At the DFT-PBEsol level, InAl2P3 (space group Immm) (remark: without LO-TO splitting) shows an ω_max(Γ) of 322 cm-1.
Experimentally, CuGaS2 (chalcopyrite, I-42d) has a highest zone-centre phonon of 372 cm⁻¹ (Raman spectroscopy). According to MACE-MPA-0 (machine-learned potential), CuGaS2 (space group R-3m) (remark: without LO-TO splitting) has an ω_max(Γ) of 432 cm-1.
At the DFT (LDA) level, Co2NbSi2 (space group I4/mmm) (remark: without LO-TO splitting) shows an ω_max(Γ) of 581 cm-1.
At the DFT (r2SCAN) level, ordered AlP0.5As0.5 (space group P2_1/m) (remark: without LO-TO splitting) shows an ω_max(Γ) of 429 cm-1.
At the DFT (r2SCAN) level, antiperovskite Mn4N (space group Pm-3m) (+0.5% [001] uniaxial strain) (remark: without LO-TO splitting) shows an ω_max(Γ) of 573 cm-1.
At the hybrid DFT (HSE06) level, YCuMnGe2 (space group I-4m2) (-1.5% uniaxial strain along [110]) (remark: without LO-TO splitting) shows an ω_max(Γ) of 259 cm-1.
According to DFT (LDA), CdSbP (space group C2) (+1% [100] uniaxial strain) (remark: without LO-TO splitting) has an ω_max(Γ) of 422 cm-1.
At the PET-OMat-S (machine-learned potential) level, Ta2GeB (space group P6_3/mmc) (remark: without LO-TO splitting) shows an ω_max(Γ) of 659 cm-1.
According to DFT-PBEsol, Ag2Cu3In (space group P-62m) (remark: without LO-TO splitting) has an ω_max(Γ) of 210 cm-1.
According to hybrid DFT (HSE06), CsCuSe (space group Cmcm) (-2.4% [100] uniaxial strain) (remark: without LO-TO splitting) has an ω_max(Γ) of 324 cm-1.
At the PET-OMat-S+D3(BJ) (machine-learned potential) level, ordered Sc0.75Ga0.25N (space group I4/mmm) (at 5 GPa) (remark: without LO-TO splitting) shows an ω_max(Γ) of 593 cm-1.
According to SevenNet-0 (machine-learned potential), CsTlSnCl5Br (space group Imm2) (remark: without LO-TO splitting) has an ω_max(Γ) of 271 cm-1.